When I-42d ZnSnAs2(101) on I-42d AgInSe2(101), fit 2 is calculated with r2SCAN+rVV10 with dielectric-dependent hybrid r2SCAN band edges (remark: this method missed its lab check), the valence offset (film less substrate) is 0.52 eV and the conduction offset (film less substrate) is 0.10 eV.
When tetragonal PuCu2YO2S2 in P4mm is calculated with r²SCAN, the field gradient Vzz (Y) is 7.55 ×10²¹ V/m², the field gradient's asymmetry (Y) is 0.12, the field gradient Vzz (Cu) is 0.59 ×10²¹ V/m², the field gradient's asymmetry (Cu) is 0.64, the quadrupole coupling size (Cu) is 3.15 MHz and the highest NQR line (Cu) is 1.68 MHz.
We ran r2SCAN+U shifted to the HSE06 gap on LiMn2O2(SO4)2 in P1 and found that its direct absorption at 589 nm is 31 per μm and its efficiency of an ideal solar cell 0.5 μm thick by direct absorption is 30.0 %.
We ran r2SCAN with HSE06 band edges on the Nb_{Hf} defect in monoclinic Hf3O3N2 in Cm (site 2a at 0.05 0 0.68) and found that its emission width at 300 K (hole capture at charge 0) is 0.60 eV.
We ran r2SCAN with HSE06 band edges on vanadium at the Si position in monoclinic dibarium trisilicate in P2_1/c (site 4e at 0.15 0.18 0.39, in the growth that favours it most) and found that its formation energy with Fermi level in mid gap is 0.67 eV.
We ran r2SCAN shifted to the HSE06 gap on triclinic IrMg2CuO6 in P1 and found that its refractive index at 589 nm is 3.64.
We ran r2SCAN + SOC on holes in BiAsSe3 in P21/m (remark: The undoped crystal's own electrons and holes change the coefficient by 10 μV/K or more up to 10¹⁸ per cm³ at 300 K, up to 10¹⁹ at 600 K and up to 10²⁰ at 900 K, and the second set's often at heavier doping and lower temperature too. Those values hang on the gap, and on giving electrons and holes the same relaxation time. r2SCAN usually makes a gap too narrow. HSE06 gives these bands a gap of 0.30 eV) and found that its highest power factor over relaxation time (300 K) is 8.7 ×10¹⁰ W/(m K² s) and its highest power factor over relaxation time (600 K) is 22 ×10¹⁰ W/(m K² s).
We ran r²SCAN on tetragonal PtPdCoFe in I-4m2 and found that its field gradient Vzz (Pt) is 3.83 ×10²¹ V/m² and its field gradient's asymmetry (Pt) is 0.00.
When YTiIrO6 in C2/c is calculated with r²SCAN, the field gradient Vzz (Ir) is 13.6 ×10²¹ V/m², the field gradient's asymmetry (Ir) is 0.32, the quadrupole coupling size (Ir) is 269 MHz and the highest NQR line (Ir) is 137 MHz.
When amorphous Se-S-Sb-Ge (14.8 at.% S, 14 at.% Sb and 12 at.% Ge, balance Se) is calculated with a learned potential, the mean coordination is 2.399.
We ran r2SCAN + SOC on monoclinic AgMnSe2O8 in C2/m and found that its magnetic anisotropy constant is 0.064 MJ/m³ and its magnetic anisotropy energy is 0.064 meV per magnetic atom.
When the 197Au Mössbauer effect in monoclinic Au2PdSr6N in P2_1/c is calculated with r²SCAN, the quadrupole splitting (Au) is 0.90 mm/s, the field gradient Vzz (Au) is 8.11 ×10²¹ V/m² and the field gradient's asymmetry (Au) is 0.55.
We ran GW (G₀W₀@r2SCAN) on tetragonal GaCo2Nb2Sb in I-42d and found that its calculated band gap is 1.02 eV.
When trigonal HgCa2Tl3F9 in P-3m1 is calculated with r²SCAN, the field gradient Vzz (Hg) is 3.28 ×10²¹ V/m² and the field gradient's asymmetry (Hg) is 0.00.
When the 197Au Mössbauer effect in triclinic C14H24AuKN2O6S2 in P-1 is calculated with r2SCAN+rVV10, the quadrupole splitting (Au) is -5.87 mm/s, the field gradient Vzz (Au) is -54.1 ×10²¹ V/m² and the field gradient's asymmetry (Au) is 0.37.
We ran DD-RSH-CAM on the Sn_{Sb} defect in orthorhombic antimony triselenide in Pnma (site 4c at 0.03 0.25 0.24) (remark: further charges may be stable; The perfect crystal gains by a distortion that a defect or a carrier set off in another calculation, so it is probably unstable at 0 K, and these numbers are for the undistorted form) and found that its transition level above valence band (0/-1) is 0.36 eV and its transition level below conduction band (0/-1) is 0.61 eV.
We ran HSE06 + SOC on monoclinic Ba3AsN in C2/m and found that its undoped Seebeck coefficient (900 K) is -41 μV/K.
When the Al_{Sn} defect in orthorhombic calcium stannate in Pnma (in the growth that favours it most) is calculated with r2SCAN with HSE06 band edges, the formation energy with Fermi level in mid gap is 1.31 eV.
When the Sb_{Sn} defect in orthorhombic Sn3TiO8 in Immm (site 2b at 0 0.5 0.5, in the growth that favours it most) is calculated with r2SCAN with HSE06 band edges, the formation energy with Fermi level in mid gap is -0.93 eV.
When the 197Au Mössbauer effect in trigonal Ga3Au2 in P-3m1 is calculated with r²SCAN, the quadrupole splitting (Au) is 1.37 mm/s, the field gradient Vzz (Au) is 12.9 ×10²¹ V/m² and the field gradient's asymmetry (Au) is 0.00.
When hexagonal Al2AuAgO4 in P-6m2 is calculated with r2SCAN + SOC (remark: The undoped crystal's own electrons and holes change the coefficient by 10 μV/K or more up to 10¹⁸ per cm³ at 600 K and up to 10¹⁹ at 900 K, and the second set's often at heavier doping and lower temperature too. Those values hang on the gap, and on giving electrons and holes the same relaxation time. r2SCAN usually makes a gap too narrow. HSE06 gives these bands a gap of 1.36 eV), the undoped conductivity over relaxation time (a, 300 K) is 1.6e-05 ×10¹⁸ per Ω m s and the undoped conductivity over relaxation time (c, 300 K) is 1.7e-05 ×10¹⁸ per Ω m s.
When ScPtGe in P63mc is calculated with r²SCAN, the field gradient Vzz (Pt) is 14.1 ×10²¹ V/m² and the field gradient's asymmetry (Pt) is 0.00.
When tetragonal cadmium diarsenide in I4_122 is calculated with GW (G₀W₀@r2SCAN), the calculated band gap is 0.94 eV. When it is measured, the band gap is 1.0 eV (298 K).
We ran G₀W₀@r2SCAN, plus r2SCAN's shift by spin-orbit coupling on orthorhombic VPbO3Cl in Pnma (on the r2SCAN+rVV10 structure) and found that its calculated least direct gap is 3.71 eV. When it is measured, the band gap is 2.25 eV (powder, diffuse reflectance).
When monoclinic ReCs2O2S2 in C2/c is calculated with r2SCAN+rVV10 shifted to the HSE06 gap, the direct absorption at 589 nm is 12 per μm.
We ran HSE06 on the V_{Ga} defect in tetragonal Ga4GeSb2Te in I-42m and found that its transition level above valence band (-2/-3) is 0.62 eV and its transition level below conduction band (-2/-3) is 0.29 eV.
We ran r2SCAN + SOC on V3AuN in Cmmm and found that its magnetic anisotropy constant is 0.27 MJ/m³ and its magnetic anisotropy energy is 0.036 meV per magnetic atom.
When MgGeO3(010)/BiScO3(010) is calculated with r2SCAN+rVV10, the work of separation is 0.95 J/m² and the interface dipole is 1.35 eV.
We ran HSE06 on the V_{Te} defect in monoclinic AlCdCuTe3 in Cm (site 2a at 0.83 0 0.61) (remark: further charges may be stable) and found that its transition level above valence band (+2/0) is 0.11 eV, its transition level below conduction band (+2/0) is 1.40 eV, its transition level above valence band (0/-1) is 1.11 eV, its transition level below conduction band (0/-1) is 0.40 eV, its transition level above valence band (-1/-2) is 1.14 eV and its transition level below conduction band (-1/-2) is 0.37 eV.
We ran r2SCAN with hybrid band edges on amorphous Ti0.7Nd0.3O1.85 on GaN (remark: a learned potential made the glass; 4f levels left out; this method missed its lab check) and found that its hole barrier is 1.034 eV.
When amorphous Ba0.9Mg0.1O on a GaN substrate is calculated with r2SCAN with hybrid band edges (remark: a learned potential made the glass; this method failed a lab check: barrier for electrons), the electron barrier is 1.264 eV.
We ran r²SCAN on tetragonal AgVSb in P4/nmm (remark: The state that began with all its spins parallel has moments of quite other sizes, and lies 62 meV per spin above this order in r2SCAN, which is far less than in the model. So its spins don't follow the model, and none of these values can be relied on) and found that its Neel temperature is 979 K, its mean field temperature is 1550 K, its Curie Weiss temperature is -1230 K, its magnon bandwidth is 575 meV, its fastest magnon speed is 160 km/s and its slowest magnon speed is 110 km/s.